| formula | symmetry | system | functional | remark | result | expt. |
|---|---|---|---|---|---|---|
| Nb4 Ni1 Si1 | P4/mcc, No. 124 | - | r2SCAN meta-GGA | - | cell volume per atom 15.9 A^3/atom | - |
| Ca2 Rh3 Si1 | R-3m, No. 166 | - | r²SCAN, for the best-conducting or the mean polarisation | above a zero of ε1 at 1.51 eV that is too damped to count | lowest plasmon energy for the most conductive or the average polarisation 11.58 eV | - |
| Hf2NbTc3 | P4/mmm | - | vdW-DF3-opt2 | - | E_form -0.45 eV/atom | - |
| In1 Sb3 Se6 | R3m, No. 160 | - | r²SCAN+rVV10 | - | shear modulus 17 GPa; elastic modulus 45 GPa | - |
| half-Heusler LiAlSi | - | (2 1 1) face | r2SCAN meta-GGA | may be polar | surface energy σ 1.19 J/m^2 | - |
| Nb2Ru3Zn | P-3m1 | - | r2SCAN meta-GGA | - | magnetic moment 0.00 μB/atom | - |
| ordered Sn0.25Ge0.25Si0.5 | I-42d, No. 122 | - | HSE06 hybrid DFT | - | theoretical electronic band gap 1.04 eV | - |
| O8 Rb2 W1 | R-3c, No. 167 | - | r²SCANh | - | theoretical smallest direct gap 3.90 eV; theoretical E_gap with SO coupling 3.89 eV; density 4.45 g/cc; E_hull (compound itself excluded from the hull) 294 meV per atom | - |
| Cu2 Ge4 Y3 | C2/m, No. 12 | - | r2SCAN meta-GGA | - | E_form -0.77 eV/atom | - |
| Mn5Sn7 | I4mm | (100) surface | r2SCAN meta-GGA | - | surface energy σ 0.74 J/m^2 | - |
| Au1 La1 Li2 | Pmmn, No. 59 | - | r2SCAN meta-GGA | - | density 6.37 g/cc; E_hull (compound itself excluded from the hull) 30 meV per atom; N(EF) 0.64 per eV per atom | - |
| C4 N4 Pt1 Rb2 | Imma, No. 74 | - | HSE06 hybrid DFT | - | cell volume per atom 22.1 A^3/atom | volume 21.08 Å³/atom (diffraction) |